DFT results

- orthorhombic Hf$_3$TiIr$_4$ (space group Imm2, no. 44), -0.5% biaxial strain in the (100) plane: r2SCAN distance from hafnium to the furthest atom in its first coordination sphere 3.507 angstrom, strain perpendicular to the (100) plane 0.333 %
- cubic Ti$_6$In$_2$N (space group Fm-3m, no. 225): r2SCAN heat of formation -0.62 eV per atom
- monoclinic NaFeTiS$_4$ (space group Cm, no. 8), at 2.5 GPa: optB86b-vdW total magnetic moment per atom 0.12 μB per atom
- orthorhombic LaInO3 (space group Pnma): PBEsol average volume per atom 13.9 A^3/atom [lab value: volume 13.97 Å³/atom (295 K, diffraction)]
- trigonal CrTiAs$_2$ (space group P-3m1, no. 164), on the lattice of CrHfAs2: r2SCAN density of electronic states g(E) within roughly 0.4 eV on either side of the Fermi level 0.610 states/eV per atom, highest Γ-point phonon frequency of the simulation cell 273.3 1/cm, maximum spin magnetic moment on a single atom 3.266 μ_B
- hexagonal Cs$_4$Na$_2$AsP (space group P-6m2, no. 187): r2SCAN ρ 3.556 g/cc, mean nearest-neighbor separation 3.385 angstrom, lattice constant a 5.360 angstrom, lattice parameter c 12.83 angstrom, average distance from the Cs site to its 11 nearest neighbors 3.844 angstrom
- SrAlGaSe4 (space group Ama2): PBEsol static k value 10.3
- Y2Ga2Se (space group R-3m): TM average volume per atom 21.7 A^3/atom
- triclinic ZnAl$_2$SeTe$_3$ (space group P1, no. 1), -0.75% uniaxial strain along [001]: r2SCAN+SOC average volume per atom 29.3 A^3/atom
- AuCl2IKRb3 (space group Pm): TM heat of formation -1.42 eV per atom
- tetragonal Li$_4$OCl$_2$ (space group I4/mmm, no. 139): SevenNet-0 (machine-learned potential) lowest zone-center optical phonon frequency (negative if imaginary) 42.54 1/cm
- orthorhombic Mg$_3$Se$_2$Te (space group Imm2, no. 44): HLE16 average high-frequency dielectric constant 3.921, polarization-averaged long-wavelength refractive index 1.980